Calculated properties

tin(II) telluride (Immm), Al dopant on a Sn site, doped at 1 in 16, biaxially strained by -2% in the (110) plane
functional: PBEsol
a: 4.349 angstrom
b lattice parameter: 4.479 angstrom
c-axis lattice parameter: 6.150 angstrom
avg. dopant–NN distance (6 neighbors): 2.975 angstrom
relative change in volume per atom: -0.791 %

BiSbSeTe2 (P-1)
functional: r2SCAN+D3(BJ)
a: 4.244 angstrom
b lattice parameter: 7.369 angstrom
c-axis lattice parameter: 10.57 angstrom

Hf2SnPtS8 (P2/m), As dopant on a S site (site 1 of 4), doped with 6.25% arsenic
functional: PBE+D3(BJ)
a: 6.250 angstrom
b lattice parameter: 3.613 angstrom
c-axis lattice parameter: 10.91 angstrom
avg. dopant–NN distance (3 neighbors): 2.695 angstrom
relative change in volume per atom: -2.152 %

In6As5Sb (P3m1)
functional: r2SCAN
a: 4.360 angstrom
c-axis lattice parameter: 21.59 angstrom

2H-molybdenum disulphide (P63/mmc), I dopant on a S site, doped at 1 in 16, biaxially strained by +1% in the (0001) plane
functional: PBE+D3(BJ)
a: 3.179 angstrom
c-axis lattice parameter: 12.32 angstrom
avg. dopant–NN distance (3 neighbors): 2.787 angstrom
relative change in volume per atom: 2.459 %

Ca4PSbO (I4mm)
functional: PBEsol
a: 4.534 angstrom
c-axis lattice parameter: 15.89 angstrom
crystallographic density Dx: 3.346 g/cc
mean nearest-neighbor separation: 2.570 angstrom
minimum interatomic distance: 2.276 angstrom

H2FeO2, Ga substituting for Fe in a sheet, 1 in 7
functional: r2SCAN
remark: doubtful: the cells may differ in a second way, such as a distortion that only some of them made, so their differences needn't come from the stated change
a: 3.032 angstrom
thickness between the outermost atoms: 5.154 angstrom
avg. dopant–NN distance (6 neighbors): 1.984 angstrom
change in the in-plane area per atom: -11.81 %

Ge2TeSe (Pmc21)
functional: rev-vdW-DF2
a: 4.080 angstrom
b lattice parameter: 4.411 angstrom
c-axis lattice parameter: 11.59 angstrom
crystallographic density Dx: 5.602 g/cc
mean nearest-neighbor separation: 2.639 angstrom
average spacing between neighboring layers: 5.795 angstrom

Fe3Ir4In (Pmmm)
functional: PBEsol
a: 3.048 angstrom
b lattice parameter: 4.299 angstrom
c-axis lattice parameter: 8.584 angstrom
crystallographic density Dx: 15.52 g/cc
mean nearest-neighbor separation: 2.576 angstrom
mean separation ⟨d⟩ between iridium and its 8 closest neighbors: 2.634 angstrom

In2GaAl3N6 (P31m), Ge dopant on an In site, 1/6 substitution
functional: PBE
a: 5.663 angstrom
c-axis lattice parameter: 5.342 angstrom
avg. dopant–NN distance (4 neighbors): 1.914 angstrom
relative change in volume per atom: -1.157 %

Al4Hf3C6 (R-3m)
functional: PBEsol
a: 3.301 angstrom
c-axis lattice parameter: 48.65 angstrom

Hf4CN2 (I-4m2), Sn dopant on a Hf site (4-fold site), 1/20 substitution
functional: r2SCAN
a: 4.557 angstrom
c-axis lattice parameter: 9.232 angstrom
avg. dopant–NN distance (4 neighbors): 2.461 angstrom
relative change in volume per atom: 1.000 %

MgCdZn2O4 (Pm), Al dopant on a Zn site (site 1 of 2), 1/8 substitution
functional: PBE
a: 5.434 angstrom
b lattice parameter: 3.344 angstrom
c-axis lattice parameter: 5.875 angstrom
avg. dopant–NN distance (4 neighbors): 1.819 angstrom
relative change in volume per atom: -0.370 %

MgAu2Al (P63/mmc), Sn dopant on an Al site, 1/8 substitution
functional: PBE
a: 4.452 angstrom
c-axis lattice parameter: 8.702 angstrom
avg. dopant–NN distance (6 neighbors): 2.806 angstrom
relative change in volume per atom: 1.664 %

NbW3S7Se (P3m1)
functional: PBE+D3(BJ)
a: 3.204 angstrom
c-axis lattice parameter: 24.25 angstrom

SnSi7C8 (Cm)
functional: r2SCAN
a: 21.28 angstrom
b lattice parameter: 3.136 angstrom
c-axis lattice parameter: 5.441 angstrom

titanium mononitride, C dopant on a N site, 1/16 substitution
functional: PBEsol
a: 4.209 angstrom
avg. dopant–NN distance (6 neighbors): 2.091 angstrom
relative change in volume per atom: 0.368 %

NaLiNb2O6 (R3)
functional: PBEsol
a: 5.336 angstrom
c-axis lattice parameter: 13.81 angstrom

Sn4Ge2SeTe5 (P3m1), In dopant on a Sn site (site 1 of 4), 1/12 substitution
functional: PBE
a: 4.362 angstrom
c-axis lattice parameter: 22.12 angstrom
avg. dopant–NN distance (6 neighbors): 3.202 angstrom
relative change in volume per atom: -0.823 %

CdIn2O4 (I41/amd), P substituting for O, 1 in 16
functional: PBEsol
a: 6.566 angstrom
c-axis lattice parameter: 9.380 angstrom
avg. dopant–NN distance (4 neighbors): 2.506 angstrom
relative change in volume per atom: 3.598 %

Si2CGe (Pmn21)
functional: PBEsol
a: 3.378 angstrom
b lattice parameter: 7.176 angstrom
c-axis lattice parameter: 4.876 angstrom
crystallographic density Dx: 3.956 g/cc
mean nearest-neighbor separation: 2.020 angstrom
minimum interatomic distance: 1.912 angstrom

In2GaPAs2 (P3m1), Mg dopant on an In site (next to 4 As), 1/8 substitution
functional: PBEsol
a: 4.114 angstrom
c-axis lattice parameter: 10.31 angstrom
avg. dopant–NN distance (4 neighbors): 2.544 angstrom
relative change in volume per atom: -1.159 %

FeCo3 (P4/mmm)
functional: PBEsol
a: 2.459 angstrom
c-axis lattice parameter: 7.024 angstrom

SnZnS2, isolated sheet
functional: PBE
a: 3.867 angstrom
thickness between the outermost atoms: 4.834 angstrom

cristobalite-type boron arsenate
functional: PBE
a: 4.588 angstrom
c-axis lattice parameter: 6.873 angstrom
observed: a = 4.466, c = 6.814 Å (diffraction)

Ge2Si3 (Cm), P dopant on a Si site (next to 1 Ge and 3 Si), 1/18 substitution
functional: PBEsol
a: 6.768 angstrom
b lattice parameter: 19.50 angstrom
c-axis lattice parameter: 3.932 angstrom
avg. dopant–NN distance (4 neighbors): 2.363 angstrom
relative change in volume per atom: -0.726 %

TaSnS2Se2 (Pm), As substituting for S (next to 2 Sn and 1 Ta), 1 in 8
functional: PBE+D3(BJ)
a: 5.831 angstrom
b lattice parameter: 3.579 angstrom
c-axis lattice parameter: 6.637 angstrom
avg. dopant–NN distance (3 neighbors): 2.690 angstrom
relative change in volume per atom: 0.354 %

LuH3O3 (P63), Ca dopant on a Lu site, 1/4 substitution
functional: PBEsol
a: 6.171 angstrom
c-axis lattice parameter: 3.437 angstrom
avg. dopant–NN distance (15 neighbors): 2.540 angstrom
relative change in volume per atom: 1.187 %

La2NP (R-3m), Ca dopant on a La site, 1/14 substitution
functional: PBE
a: 3.967 angstrom
c-axis lattice parameter: 20.01 angstrom
avg. dopant–NN distance (6 neighbors): 2.933 angstrom
relative change in volume per atom: -0.252 %

cubic ReO3 (Pm-3m)
functional: PBE
a: 3.795 angstrom
observed: a = 3.751 Å (ReO3 type)

theta-Al2O3 (C2/m), Zr substituting for Al (4-fold site), 1 in 12
functional: PBE
a: 11.92 angstrom
b lattice parameter: 2.948 angstrom
c-axis lattice parameter: 5.870 angstrom
avg. dopant–NN distance (4 neighbors): 2.052 angstrom
relative change in volume per atom: 3.281 %

TiSi2TaC4 (P3m1), Al dopant on a Si site (site 1 of 2), doped with 12.5% aluminum
functional: PBE
a: 3.253 angstrom
c-axis lattice parameter: 10.73 angstrom
avg. dopant–NN distance (4 neighbors): 2.030 angstrom
relative change in volume per atom: 0.943 %